Simulation summary

Q: What does GGA-PBEsol give for neutral antisite gallium on the arsenic sublattice (Ga_As) in GaAlPAs (space group Pmm2) (32-atom cell, from the pure elements)?
A: The formation enthalpy is 2.63 eV.

Q: What does GGA-PBE give for ScNbC₂ (112̄0) (space group R3̄m) (4.8 Å film)?
A: The work function Φ is 3.79 eV.

Q: What does LAK give for a neutral hydrogen interstitial (Hᵢ) in Zr₃TiO₈ (space group I4̄2m) (24-atom cell, from the pure elements) (remark: doubtful: it includes the strain energy of another functional's geometry)?
A: The formation enthalpy is 2.40 eV.

Q: What does GGA-PBEsol give for Pb₂Bi₂Te₅ (space group Cm)?
A: The E_f is -0.22 eV atom⁻¹.
In the lab, Pb2Bi2Te5 (P-3m1) shows a formation enthalpy of -225 kJ/mol.

Task: estimate the GGA-PBEsol result for TeSe₅ (1 0 0) (space group C2) (21.0 Å film).
Answer: E_vac − E_VBM 5.49 eV

Q: What does GGA-PBEsol give for Ni (space group Fm-3m)?
A: The incompressibility is 230 GPa.
As measured, it has a bulk modulus of 186 GPa.

Q: What does PET-OMat-S (machine-learned potential) give for neutral antisite mercury on the magnesium sublattice (Hg_Mg) (5-fold site) in Mg₅Hg₃ (space group P6₃/mcm) (32-atom cell, Mg-rich)?
A: The formation enthalpy is 0.93 eV.

Task: estimate the DFT-LDA result for C54 titanium digermanide (0 1 0) (4.3 Å film) (remark: doubtful: it includes the strain energy of another functional's geometry).
Answer: surface energy γ 1.72 J/m²

Q: What does GGA-PBEsol give for Al₂GaAs₃ (space group Cc)?
A: The volumetric mass density is 4.220 g/cm³, the avg. NN distance rNN is 2.456 angstrom, the unit-cell edge length a is 6.951 angstrom, the cell parameter along the b axis is 12.04 angstrom, the lattice constant c is 6.951 angstrom and the β angle of the conventional unit cell is 109.5 degrees.

Q: What does vdW-DF2 give for manganese antimonide (101̄0) (space group P6₃/mmc) (6.9 Å film)?
A: The work function Φ is 4.75 eV.

Task: estimate the HSE06@PBE result for zirconium dioxide (1 0 0) (space group Pca2₁) (10.5 Å film).
Answer: electron affinity (EA) 3.06 eV
Measurements on ZrO2 (phase not stated) find an electron affinity of 2.4 eV.

Q: What does DFT-LDA give for a neutral zirconium monovacancy (V_Zr) in ZrPtSSe₃ (space group P3m1) (24-atom cell, from the pure elements) (remark: doubtful: it includes the strain energy of another functional's geometry)?
A: The formation enthalpy is 7.03 eV.

Task: estimate the DFT-LDA result for a freestanding sheet of BiVC₂ (space group P6₃mc) (1 layer) (remark: doubtful: it includes the strain energy of another functional's geometry).
Answer: E_f 1.11 eV atom⁻¹

Task: estimate the DFT-LDA result for a neutral hydrogen interstitial (Hᵢ) in NbMo₂TaS₈ (space group P6̄m2) (36-atom cell, from the pure elements) (remark: doubtful: it includes the strain energy of another functional's geometry).
Answer: formation enthalpy -0.91 eV

Q: What does HSE06@PBE give for orthorhombic barium iodide (0 1 0) (10.9 Å film)?
A: The calculated band gap is 5.08 eV.

Task: estimate the GGA-PBE result for a neutral Ti-on-Y antisite (next to 1 Ge, 4 Si and 4 Ti) in Y2Ti2GeSi (space group P4mm) (24-atom cell, from the pure elements) (remark: doubtful: it includes the strain energy of another functional's geometry).
Answer: formation enthalpy 0.26 eV

Task: estimate the revPBE result for ScAlO3 (space group R-3c).
Answer: hole effective mass (harmonic mean over directions) 0.936 mₑ

Task: estimate the optB88-vdW result for the (0001) surface of Ni3Sn (space group P63/mmc) (4.3 Å film).
Answer: calculated band gap 0.00 eV
In experiments on bulk Ni3Sn (P63/mmc), the band gap is 0 eV (a metal, no gap).

Task: estimate the GGA-PBEsol result for ZrNCl (space group R-3m).
Answer: calculated widest band gap in the vicinity of the Fermi level 1.718 eV and calculated energy gap between occupied and unoccupied states 1.718 eV
In experiments on it, the band gap is 2.5 eV.

Q: What does PW91 give for rhombohedral antimony (101̄1) (space group R3̄m) (10.8 Å film) (remark: doubtful)?
A: The density of states within about 0.2 eV of the Fermi energy is 0.144 states/eV per atom.

Task: estimate the GGA-PBEsol result for YSc₂N₃ (0 1 0) (space group Immm) (4.7 Å film).
Answer: calculated minimum direct band gap 0.447 eV

Q: What does PET-OMAD-S (machine-learned potential) give for WMoGeSi₃ (0 1 0) (space group Amm2) (6.8 Å film)?
A: The surface energy γ is 2.08 J/m².

Q: What does GGA-PBEsol give for alpha-quartz silica (101̄0) (space group P3₁21) (10.0 Å film)?
A: The electron affinity (EA) is 4.11 eV.
Measurements on SiO2 (amorphous) find an electron affinity of 0.9 eV (298 K).

Q: What does GGA-PBEsol give for Nb₂CN (112̄0) (space group P3m1) (9.8 Å film)?
A: The work function Φ is 3.88 eV.

Task: estimate the r²SCAN+rVV10 result for Cd₂P₃I (space group C2/c) (remark: doubtful: the k-points may have missed a band edge, or a crossing of bands).
Answer: calculated band gap 1.38 eV
When it is measured, the band gap is 1.74 eV (powder).

Q: What does PBE+D3(BJ) give for a sheet of Bi2Sb2SeSTe4?
A: The electron effective mass is 0.10 mₑ.

Task: estimate the GGA-PBEsol result for MgFeF4 (space group Cmmm).
Answer: max. atomic spin moment ms 3.668 μB

Task: estimate the PET-OMat-S (machine-learned potential) result for ScIn2GaAl2N6 (space group Cm).
Answer: Hill shear modulus 68.83 GPa, Hill-averaged Young's modulus 178.8 GPa, highest zone-center phonon frequency of the computed cell 686.2 cm⁻¹, mixing enthalpy with respect to Cm ScGa₃Al₂N₆ and Cm ScIn₃Al₂N₆ 1.294 meV/atom, ν_VRH 0.299 and longitudinal wave velocity of the polycrystalline aggregate 6.876 km/s

Q: What does PET-MAD-S 1.6 (machine-learned potential) give for AuGe₂ (3 1 1) (space group Fm3̄m) (9.3 Å film)?
A: The surface energy γ is 0.74 J/m².

Q: What does rSCAN give for the (110) surface of LiH (space group Fm-3m) (12.6 Å film)?
A: The E_vac − E_VBM is 4.54 eV.

Q: What does GGA-PBE give for the (11-20) surface of InGaAsSb (space group R3m) (6.6 Å film)?
A: The surface energy γ is 0.35 J/m².

Q: What does DFT-LDA give for bismuth substituting for zirconium (Bi_Zr) in HfZrN₂ (space group P3̄m1) (1 in 8)?
A: The unit-cell edge length a is 3.142 angstrom, the lattice constant c is 10.87 angstrom, the mean dopant-site bond length (CN = 6) is 2.419 angstrom and the relative change in mean atomic volume is 2.180 %.